Simulation summary

1. Mg3GeTe4 (R-3m): r2SCAN+rVV10 calculated density 5.19 g/cc, decomposition energy (negative if stable) 51 meV atom⁻¹, crystal binding energy relative to isolated atoms 3.18 eV atom⁻¹
2. tetragonal GaCu3Te2I2 (P-4m2): r2SCAN meta-GGA K0 48 GPa
3. trigonal CuPb3SbSe5 (P3m1): HSE06 hybrid DFT enthalpy of formation -0.4 eV atom⁻¹
4. tetragonal Cu7Sr2O9 (P42/mmc), element: Sr: HSE06, harmonic HSE06-calculated single-axis √⟨u²⟩ of Sr at T = 298 K 0.067 Å
5. Cs3ReO5 (P212121): r2SCAN0 (remark: without LO-TO splitting) maximum zone-center phonon frequency (no LO-TO splitting) 921 cm⁻¹
6. rhombohedral GaSi2AsTe6 (R3), temperature: 600, bands: hse06, carriers: holes, doping: 19: r2SCAN's bands fitted to HSE06's (with spin-orbit coupling) energy gap Eg of the band structure used, at the HSE06+SOC level 0.69 eV
7. monoclinic SnGe2Te3 (Cm): r2SCAN+rVV10 calculated density 6.24 g/cc, decomposition energy (negative if stable) 24 meV atom⁻¹, crystal binding energy relative to isolated atoms 3.30 eV atom⁻¹
8. rhombohedral Ga3InZnON4 (R3m): HSE06 hybrid DFT calculated E_gap 1.7 eV
9. As2Te (P-3m1): rev-vdW-DF2 net magnetization 0.0 Bohr magnetons per atom
10. AgCl (P4/nmm): r2SCAN+rVV10 average volume per atom 20 Å³/atom; vs measured: AgCl (Fm-3m): volume 21.33 Å³/atom (diffraction)
11. hexagonal ScMnO3: r2SCAN+U K0 188 GPa
12. SmCu3Al4O12 (Im-3): r2SCAN+U (remark: 4f moments left out) net magnetization 0.0 Bohr magnetons per atom
13. cubic ordered GaSb0.25As0.75 (P-43m): r2SCAN+rVV10 enthalpy of formation -0.4 eV atom⁻¹
14. rhombohedral W3Ti (R-3m), (01-15) surface: r2SCAN meta-GGA vacuum work function 4.4 eV
15. rhombohedral Tc3Mo3InSe8 (R3): r2SCAN meta-GGA electronic contribution to the dielectric constant from r2SCAN 17.32
16. Li2HgTe2 (Fdd2), carriers: both: HSE06 with spin-orbit coupling where it matters, over all directions me* 0.26 m_e
17. rhombohedral MgSb2Te4 (R-3m): vdW-DF-cx average volume per atom 31 Å³/atom
18. trigonal Be2VC2 (P-3m1): r2SCAN meta-GGA net magnetization 0.0 Bohr magnetons per atom
19. tetragonal AgPN2 (I-42d): HSE06 hybrid DFT high-frequency dielectric constant 5.21, frequency of the softest optical mode at the Brillouin-zone center 99 cm⁻¹, highest optical phonon frequency for q → 0 including the nonanalytic term 1157 cm⁻¹
20. monoclinic B3O2F5 (P21): r2SCAN meta-GGA average volume per atom 12 Å³/atom
21. triclinic SnCdK2TeSeS2 (P1): r2SCANh ε(0) 10
22. tetragonal Cu4Mg2PmGe4 (I4/mmm): r2SCAN meta-GGA (remark: 4f moments left out) net magnetization 0.0 Bohr magnetons per atom
23. triclinic V3CuO8 (P-1): DFT (PBEsol) net magnetization 0.0 Bohr magnetons per atom
24. orthorhombic In4S3 (Pnma): r2SCAN meta-GGA calculated E_gap 1.4 eV